DFT results

* Na2ScRuO6 (space group P4/mmm), P4/mmm order with 67% unlike pairs: vdW-DF computed band-gap energy 0.0 eV
* CuPd2Zr (space group I4/mmm), -3% biaxial strain in the (110) plane: r²SCAN DOS within ~0.2 eV of EF 0.383 states/eV per atom, mean Fermi velocity ⟨vF⟩ 5.235 10⁵ m/s, strain-induced change in total energy 30.15 meV/atom, avg. in-plane stress (+ = tension) -10.36 GPa
* Al2Mn (space group P4/mmm): r²SCAN (remark: doubtful) element-resolved orbital moment for the most magnetic element 0.005 μ_B
* ε-NTa (space group P-62m), +2% uniaxial strain along [1-100]: MACE-MPA-0 (machine-learned potential) strain-induced change in total energy 3.260 meV/atom, σ (uniaxial, tension positive) 4.702 GPa
* CdHg3S2Te3Zn (space group Pm), -0.5% biaxial strain in the (001) plane: r²SCAN lattice parameter a 7.586 Å, b lattice parameter 4.363 Å, c-axis lattice parameter 18.21 Å, mass per unit volume 6.827 g/cm^3, average distance from each atom to its closest neighbor 2.612 Å, distance from sulfur to the closest atom in its first coordination shell 2.323 Å
* C3Cl3N3 (space group C2/c), at 4 GPa: r2SCAN+D3(BJ) mean atomic volume 14 Å³ per atom [observed: C3Cl3N3 (Pmmn) at ambient pressure: volume 21.63 Å³/atom (diffraction)]
* HgMg2S5Zn2 (space group I-4m2): r2SCAN-L (remark: doubtful: it includes the strain energy of another functional's geometry) E_form -1.0 eV/atom
* CoPbRh2 (space group I4/mmm): PET-OMat-S (machine-learned potential) bulk modulus B0 153 GPa
* C10H8I2N2Ni (space group C2/c), on the lattice of C10H8I2N2Pt: r2SCAN+rVV10 average distance from each atom to its closest neighbor 1.291 Å, mean bond length between the Ni site and its 2 nearest neighbours 1.931 Å
* BeSe4Zn3 (space group P-43m), -1.5% uniaxial strain along [001]: r²SCAN harmonic mean of the directional hole effective masses 0.409 m0, strain-induced change in total energy 0.903 meV/atom, σ (uniaxial, tension positive) -0.892 GPa
* tetragonal SrHfO3 (space group I4/mcm), -1.5% uniaxial strain along [110]: LDA strain-induced change in total energy 2.772 meV/atom, σ (uniaxial, tension positive) -4.516 GPa
* Ag3AuSb4Te4 (space group P-1), P-1 order with 50% unlike pairs: mBEEF (remark: doubtful: it includes the strain energy of another functional's geometry) energy relative to the Cm ordering -1.640 meV/atom
* Ga2SeSi (space group I-42d): HSE onset of the high-absorption region (α ≥ 10/μm) 2.534 eV, optical reflectance for 589 nm light 33.45 %, index of refraction n for 589 nm light 3.736, optical extinction coefficient at a wavelength of 589 nm 0.157, index of refraction n for 193 nm light 1.789, optical extinction coefficient at a wavelength of 193 nm 2.678
* BrClIn2O2 (space group Pmm2): vdW-DF-C09 electron effective mass m* 0.31 m0
* LuTl3 (space group Pm-3m): LDA (remark: doubtful) DOS within ~0.2 eV of EF 0.463 states/eV per atom
* PtO2 (space group Pa-3): GGA-PBEsol (remark: doubtful: two programs disagree under PBEsol) optical extinction coefficient at a wavelength of 589 nm 0.829, optical extinction coefficient at a wavelength of 193 nm 2.097
* Sc8Co4SnSb3 (space group Cm): GGA-PBEsol mean atomic volume 19 Å³ per atom
* Cd3Ga5Mg (space group Fmm2), +1.2% shear strain between [100] and [001]: HSEsol computed band-gap energy 0.0 eV
* Ca2IrO4 (space group Cmce), at 8 GPa: r²SCAN mean atomic volume 12 Å³ per atom [observed: Ca2IrO4 (P-62m) at ambient pressure: volume 11.70 Å³/atom (diffraction)]
* beta-oxygen (O), at 1 GPa: r2SCAN+D3(BJ)+SOC highest spin magnetic moment among all atomic sites 0.831 μ_B, magnitude of the largest atomic orbital magnetic moment 0.000 μ_B
* Co2PdPtSn2 (space group P3m1): r²SCAN transverse elastic wave velocity in the polycrystal 1.446 km/s, θD from the mean sound velocity 194.4 K
* AsB6NP4 (space group P3m1): HSE computed band-gap energy 1.1 eV
* Fe6Cu3PdMn2 (space group P4/mmm): PET-OMat-S (machine-learned potential) E_form 0.1 eV/atom
* B20 MnSi, at 5 GPa: GGA-PBEsol DOS within ~0.2 eV of EF 0.720 states/eV per atom, spin polarization P close to the Fermi level -27.75 %, highest spin magnetic moment among all atomic sites 0.894 μ_B [observed: MnSi (B20, P213) at ambient pressure: ordered moment 0.4 μB (for Mn, approximate, low-temperature helical phase)]
* GeNi4Si3Zr3 (space group Imm2), -2% biaxial strain in the (001) plane: r²SCAN maximum first-shell Ge–neighbour separation r_max 2.790 Å, strain component in the direction normal to (001) 1.430 %
* ordered chalcopyrite P2SnZn: PBE0 computed band-gap energy 2.3 eV [observed: band gap 1.66 eV (chalcopyrite, at Γ)]
* pyrochlore La2O7Sn2, -2% uniaxial strain along [001]: PBE0 computed minimum direct energy gap 5.114 eV [observed: unstrained La2O7Sn2 (pyrochlore, Fd-3m): band gap 4.5 eV]
* Bi3O4Br (space group P4/mmm): LAK electron effective mass m* 0.30 m0
* V5Ge (space group Cmmm), +1.5% biaxial strain in the (100) plane, other dimensions held: r²SCAN average distance from each atom to its closest neighbor 2.591 Å, distance from vanadium to the closest atom in its first coordination shell 2.567 Å, maximum first-shell V–neighbour separation r_max 3.193 Å
* AuHgNi10 (space group C2/m), +6.75% shear strain between [010] and [100]: HSE (remark: doubtful: the cell isn't fully relaxed) computed band-gap energy 0.0 eV
* FLi3O4S (space group P-43m): TPSS (remark: doubtful) harmonic mean of the directional hole effective masses 4.306 m0
* C14H22CuN4 (space group P-1), at 0.5 GPa: rVV10 (remark: doubtful: the cell isn't fully relaxed) lowest zone-center optical phonon frequency (negative if imaginary) 25.43 cm^-1